First-principles data

When a substitutional copper impurity at the boron site in w-boron nitride (space group P6_3mc, no. 186) (1 in 24) is calculated with ωB97X, the M_tot per cell is 2 μB and the max. atomic spin moment m_s is 0.788 μB.
We ran LDA on AlNiRuMn (space group #216) (remark: doubtful: it includes the strain energy of another functional's geometry) and found that its formation energy is -0.27 eV atom⁻¹.
We ran r²SCAN on Ga substituting for Mg in KMgTlSiTe4 (space group I222) (1 in 4) and found that its calculated largest gap near E_F is 1.328 eV and its calculated E_gap (HOMO-LUMO) is 0.000 eV.
We ran GGA-PBEsol on Rb2GeClIBr2 (space group #71) and found that its volume is 36.5 Å^3/atom.
We ran r2SCAN+D3(BJ) on Ta2S (space group P4/nmm) and found that its length of lattice vector a is 3.304 angstrom, its lattice parameter c is 9.197 angstrom, its theoretical density is 13.03 g/cm^3, its average nearest-neighbor distance is 2.578 angstrom and its average layer-to-layer distance is 9.197 angstrom.
When iodine at the sulfur position (I(S)) (site 1 of 3) in MoTaS3Se (space group #8) (1-in-18 replacement) is calculated with HSE06+D3(BJ), the mean density of states in a window of roughly ±0.4 eV centred on E_F is 0.322 states/eV per atom.
When a neutral U vacancy in UNi4Zn (space group F-43m) (24-atom cell, from the pure elements) is calculated with r²SCAN, the E_f is 2.30 eV.
We ran sX-LDA on the (101) surface of Rb2OsO4 (space group I-42m) (10.2 Å film) and found that its calculated smallest valence-to-conduction band gap at the same k-point is 2.117 eV.
When a (100) slab of Rh8V (~8 Å thick ({110} of the parent cubic lattice), outermost Rh replaced by Ir) is calculated with r²SCAN, the electron work function is 4.87 eV.
When Zn2HgSe2Te (space group #156) is calculated with MACE-MPA-0 (machine-learned potential) (remark: without LO-TO splitting), the top zone-centre optical mode is 206 cm-1.
When chalcopyrite copper gallium disulfide is calculated with rMS-RPBEl, the calculated largest gap near E_F is 1.101 eV and the calculated E_gap (HOMO-LUMO) is 1.101 eV. As measured, it has a band gap of 2.43 eV (chalcopyrite).
When the (001) surface of NbNi4P2 (space group P42/mnm) (7.0 Å film) is calculated with SOGGA, the electron work function is 4.73 eV.